Calculated properties

Within r²SCAN, NiAs-type CoSe is found to have a mean on site force constant (Co) of 93 N/m and a mean on site force constant (Se) of 107 N/m. Within r2SCAN+U, monoclinic TiO [C2/m, No. 12] is found to have a percent change of axes for 1 percent of volume (a) of 0.33, a percent change of axes for 1 percent of volume (b) of 0.31 and a percent change of axes for 1 percent of volume (c) of 0.38. langasite-type Sr3Fe3TaSi2O14 was studied in r2SCAN+U and HSE06, where its highest polar longitudinal frequency equals 1016 cm-1. BaBeSiO4 [Cm, No. 8] was studied in r²SCAN, where its powder d equals 1.20 pm/V, its largest d with pump and harmonic polarised alike equals 2.01 pm/V and its Miller ratio equals 0.198 pm/V. ordered Mg0.5Hg0.5Se [Pmn21, No. 31] was studied in r2SCAN+rVV10 and r2SCAN, where its largest longitudinal e equals 0.38 C/m², its largest longitudinal d equals 9.1 pC/N, its largest shear d equals 16.0 pC/N, its size of hydrostatic d equals 0.9 pC/N, its largest longitudinal g equals 82.1 mV m/N and its largest thickness coupling k2 equals 1.8 %. Within r²SCAN, KLi6IrO6 [R-3m, No. 166] is found to have a highest mode slope of 7.8 cm-1/GPa, a highest mode Gruneisen parameter of 1.17, a least Gruneisen parameter of modes from 50 cm-1 of -2.5 and a bulk modulus of 101 GPa. Within r2SCAN + SOC, p-type transport in Y(SeO3)F [P21/c, No. 14] is found to have a Seebeck coefficient at 600 K (doping 1e+18 per cm³) of 790 μV/K, a Seebeck coefficient at 600 K (doping 1e+19 per cm³) of 592 μV/K, a Seebeck coefficient at 600 K (doping 1e+20 per cm³) of 393 μV/K and a Seebeck coefficient at 600 K (doping 1e+21 per cm³) of 194 μV/K. Pt2CuIn [P4/mmm] was studied in r²SCAN, where its plasma energy equals 5.2 eV, its root mean square Fermi speed equals 0.79 ×10⁶ m/s, its states of both spins at Fermi level equals 0.25 per eV per atom, its electron phonon coupling lambda equals 0.16, its transport electron phonon coupling equals 0.17 and its phonon energy below which half of the transport coupling lies equals 11 meV. Sr3CoPtO6 [C2/c, No. 15] was studied in r2SCAN+U, where its volume equals 13.6 Å³/atom. P-type transport in MgGa4O7 [C2/c, No. 15] was studied in HSE06 + SOC, where its Seebeck coefficient at 600 K (doping 1e+18 per cm³) equals 752 μV/K, its Seebeck coefficient at 600 K (doping 1e+19 per cm³) equals 554 μV/K, its Seebeck coefficient at 600 K (doping 1e+20 per cm³) equals 357 μV/K and its Seebeck coefficient at 600 K (doping 1e+21 per cm³) equals 174 μV/K. Within r2SCAN + SOC, conduction electrons in MgZn2BeO4 [I-42m, No. 121] is found to have a Seebeck coefficient at 300 K (doping 1e+18 per cm³) of -349 μV/K, a Seebeck coefficient at 300 K (doping 1e+19 per cm³) of -165 μV/K and a Seebeck coefficient at 300 K (doping 1e+20 per cm³) of -47 μV/K. Within r2SCAN + SOC, p-type transport in scheelite LuVO4 is found to have a Seebeck coefficient at 600 K (doping 1e+18 per cm³) of 815 μV/K, a Seebeck coefficient at 600 K (doping 1e+19 per cm³) of 617 μV/K, a Seebeck coefficient at 600 K (doping 1e+20 per cm³) of 419 μV/K and a Seebeck coefficient at 600 K (doping 1e+21 per cm³) of 226 μV/K. SrSi7P10 [P1, No. 1] was studied in r²SCAN, where its mean phonon frequency (Sr) equals 59 cm-1, its mean phonon frequency (Si) equals 351 cm-1 and its mean phonon frequency (P) equals 292 cm-1. Within r2SCAN+rVV10 and r2SCAN, GeSiS3 [P21/c, No. 14] is found to have an electron Frohlich coupling of 1.29, an electron polaron binding of 40 meV, an electron polaron mass of 0.74 m_e and a mean longitudinal polar phonon of 30 meV. Within r2SCAN+U, SrZnVF6 [P312, No. 149] is found to have a rms displacement at 298 K (Sr, c) of 0.085 Å, a rms displacement at 298 K (Sr, perpendicular to c) of 0.103 Å, a rms displacement at 298 K (Zn, c) of 0.113 Å, a rms displacement at 298 K (Zn, perpendicular to c) of 0.093 Å, a rms displacement at 298 K (V, c) of 0.105 Å and a rms displacement at 298 K (V, perpendicular to c) of 0.088 Å. AgAsS2 [R-3] was studied in r²SCAN, where its volume equals 22.1 Å³/atom. As measured, AgAsS2 (R-3) has a volume of 21.44 Å³/atom (diffraction). Within r2SCAN+rVV10, BaSr2SnS4 [Imma, No. 74] (remark: has imaginary modes; without LO-TO splitting) is found to have a top optical phonon of 259 cm-1. Within r2SCAN+rVV10, LiTcO4·3H2O [P63mc, No. 186] is found to have a rms displacement along one axis at 298 K (Li) of 0.143 Å, a rms displacement along one axis at 298 K (Tc) of 0.109 Å, a rms displacement along one axis at 298 K (O) of 0.143 Å and a rms displacement along one axis at 298 K (H) of 0.192 Å. SrMg3Si2 [C2/m, No. 12] was studied in r²SCAN, where its rms displacement along one axis at 298 K (Sr) equals 0.106 Å, its rms displacement along one axis at 298 K (Mg) equals 0.105 Å and its rms displacement along one axis at 298 K (Si) equals 0.095 Å. La3Ni2B2N3 [I4/mmm, No. 139] was studied in r²SCAN, where its mean linear thermal expansion at 300 K equals 10.2 ppm/K, its fully quasi harmonic thermal expansion at 300 K equals 10.8 ppm/K, its electrons part of thermal expansion equals 0.1 ppm/K, its mean Gruneisen parameter at 300 K equals 1.84, its thermal pressure at 300 K equals 4.5 MPa/K and its zero point swelling equals 0.64 % of volume. Within r2SCAN + SOC, p-type transport in DyRh3C [Pm-3m, No. 221] (remark: The undoped crystal's own electrons and holes change the coefficient by 10 μV/K or more up to 10²⁰ per cm³ at 300 K, up to 10²⁰ at 600 K and up to 10²¹ at 900 K, and the second set's often at heavier doping and lower temperature too. Those values, of which some even have their sign reversed, hang on the overlap, and on giving electrons and holes the same relaxation time. r2SCAN can close a real gap. In the DFT code and without spin-orbit coupling, HSE06 gives these bands no gap) is found to have a Seebeck coefficient at 600 K (doping 1e+18 per cm³) of -12 μV/K, a Seebeck coefficient at 600 K (doping 1e+19 per cm³) of -12 μV/K, a Seebeck coefficient at 600 K (doping 1e+20 per cm³) of -10 μV/K and a Seebeck coefficient at 600 K (doping 1e+21 per cm³) of 25 μV/K. Sr2ZnBiSb [Cmc21] was studied in r2SCAN+rVV10, where its mean phonon frequency (Sr) equals 106 cm-1, its mean phonon frequency (Zn) equals 112 cm-1, its mean phonon frequency (Bi) equals 73 cm-1 and its mean phonon frequency (Sb) equals 106 cm-1. IO2F [P212121] was studied in r2SCAN+rVV10 (remark: without LO-TO splitting), where its top optical phonon equals 849 cm-1. BaCdSbF [P4/nmm, No. 129] was studied in r2SCAN+rVV10, where its isochoric specific heat at 298 K equals 0.246 J/(g K).